{"compound": "SbPO4", "space_group": "P21/m", "method": "G0W0 with spin-orbit coupling", "theoretical band gap [eV]": 6.6}
{"compound": "tetragonal Cd₂SnS₄ (cadmium tin sulfide)", "space_group": "I4̄2m, No. 121", "method": "DFT-r2SCAN", "theoretical band gap [eV]": 2.1}
{"compound": "rhombohedral Na₄CdP₂ (sodium cadmium phosphide)", "space_group": "R3̄m, No. 166", "method": "DFT-HSE06", "theoretical band gap [eV]": 1.5}
{"compound": "tetragonal barium zinc oxide (BaZnO₂)", "space_group": "I4̄2d, No. 122", "method": "evGW0", "theoretical band gap [eV]": 4.7}
{"compound": "tetragonal Ca₂MgNi₃N₃ (calcium magnesium nickel nitride)", "space_group": "P4₂/mmc, No. 131", "method": "DFT-r2SCAN", "theoretical band gap [eV]": 0.0}
{"compound": "orthorhombic caesium bifluoride (CsHF₂)", "space_group": "Pmn2₁, No. 31", "method": "DFT-HSE06", "theoretical band gap [eV]": 8.4}
{"compound": "trigonal TlBaScBr₆ (thallium barium scandium bromide)", "space_group": "P321, No. 150", "method": "DFT-HSE06", "theoretical band gap [eV]": 4.1}
{"compound": "tetragonal AgThAsO", "space_group": "P4/nmm, No. 129", "method": "DFT-HSE06", "theoretical band gap [eV]": 0.4}
{"compound": "tetragonal AlS₄ (aluminum sulfide)", "space_group": "I4₁/amd, No. 141", "method": "DFT-r2SCAN", "theoretical band gap [eV]": 0.0}
{"compound": "trigonal intermetallic LiZn₂Al", "space_group": "P3̄m1, No. 164", "method": "DFT-r2SCAN", "theoretical band gap [eV]": 0.0}
{"compound": "hexagonal intermetallic Li₃Pt₄Al", "space_group": "P6̄m2, No. 187", "method": "DFT-r2SCAN", "theoretical band gap [eV]": 0.0}
{"compound": "rhombohedral lutetium(III) iodide (LuI₃)", "space_group": "R3̄, No. 148", "method": "HSE06+D3", "theoretical band gap [eV]": 3.7, "expt.": "band gap 4.2 eV"}
{"compound": "trigonal barium metaniobate (BaNb₂O₆)", "space_group": "P3̄1m, No. 162", "method": "DFT-r2SCAN", "theoretical band gap [eV]": 3.9, "expt.": "BaNb2O6 (C2221): band gap 3.77 eV (powder, diffuse reflectance)"}
{"compound": "orthorhombic HgCuSI", "space_group": "Pna2₁, No. 33", "method": "DFT-HSE06", "theoretical band gap [eV]": 1.8}
{"compound": "rhombohedral Si₂As₆O₇", "space_group": "R3̄, No. 148", "method": "DFT-HSE06", "theoretical band gap [eV]": 3.3}
{"compound": "rhombohedral Li₂ZrC₃N₆", "space_group": "R3̄c, No. 167", "method": "r2SCAN+D4", "theoretical band gap [eV]": 2.7}
{"compound": "tetragonal ErCoSi₂ (erbium cobalt silicide)", "space_group": "I4₁/amd, No. 141", "method": "r2SCAN+rVV10", "remark": "4f levels left out", "theoretical band gap [eV]": 0.0}
{"compound": "orthorhombic SnCuSbSe₃", "space_group": "Pmn2₁, No. 31", "method": "DFT-HSE06", "theoretical band gap [eV]": 0.9}
{"compound": "Rb3CrN3", "space_group": "Cmcm", "method": "DFT-HSE06", "theoretical band gap [eV]": 0.6}
{"compound": "hexagonal Mn₄Se₃S", "space_group": "P6̄m2, No. 187", "method": "DFT-HSE06", "theoretical band gap [eV]": 2.0}
{"compound": "tetragonal lithium gallium sulfide (LiGaS₂)", "space_group": "I4̄2d, No. 122", "method": "DFT-HSE06", "theoretical band gap [eV]": 4.2, "expt.": "LiGaS2 (Pna21): band gap 3.93 eV (300 K, optical absorption)"}
{"compound": "TlLu(SO4)2", "space_group": "P-3", "method": "r2SCAN+rVV10", "theoretical band gap [eV]": 5.5}
{"compound": "orthorhombic antimonyl bromide (SbOBr)", "space_group": "Pnma, No. 62", "method": "r2SCAN+D3", "theoretical band gap [eV]": 2.1}
{"compound": "monoclinic LaTiVO₆ (lanthanum titanium vanadium oxide)", "space_group": "Cm, No. 8", "method": "DFT-r2SCAN", "theoretical band gap [eV]": 2.3}
{"compound": "tetragonal CsKHfO₃ (cesium potassium hafnium oxide)", "space_group": "I4mm, No. 107", "method": "DFT-r2SCAN", "theoretical band gap [eV]": 3.0}
{"compound": "cubic sodium tetraselenophosphate", "space_group": "I4̄3m, No. 217", "method": "DD-r2SCANH with spin-orbit coupling", "theoretical band gap [eV]": 2.6}
{"compound": "hexagonal NaNbSe₂ (sodium niobium selenide)", "space_group": "P6₃/mmc, No. 194", "method": "DD-r2SCANH with spin-orbit coupling", "theoretical band gap [eV]": 1.1}
{"compound": "rhombohedral Al₈C₃N₄", "space_group": "R3̄m, No. 166", "method": "DFT-r2SCAN", "theoretical band gap [eV]": 0.0}
{"compound": "orthorhombic BiAgSCl₂", "space_group": "Cmcm, No. 63", "method": "DD-RSH-CAM with spin-orbit coupling", "theoretical band gap [eV]": 2.1}
{"compound": "beta-strontium imide", "method": "DD-r2SCANH with spin-orbit coupling", "theoretical band gap [eV]": 4.0}
{"compound": "monoclinic La₃ONSe₂", "space_group": "C2/m, No. 12", "method": "DFT-HSE06", "theoretical band gap [eV]": 2.8}
{"compound": "hexagonal dipotassium diselenide (KSe)", "space_group": "P6₃/mmc, No. 194", "method": "r2SCAN+rVV10", "theoretical band gap [eV]": 1.2}